Simulation summary

| formula | symmetry | system | functional | result | observed |
|---|---|---|---|---|---|
| MnB2 | P6/mmm | +3% biaxial strain in the (0001) plane | DFT-PBEsol | density of states within about 0.4 eV of the Fermi level 0.252 states/eV per atom; largest spin moment on one atom 2.177 μB; energy relative to the unstrained cell 25.69 meV/atom; mean in-plane stress, positive in tension 17.89 GPa | unstrained MnB2 (P6/mmm): ordered moment 2.6 μB (powder, for Mn, neutron diffraction) |
| simple cubic Bi | Pm-3m | - | DFT-PBEsol | density of states within about 0.4 eV of the Fermi level 0.618 states/eV per atom | - |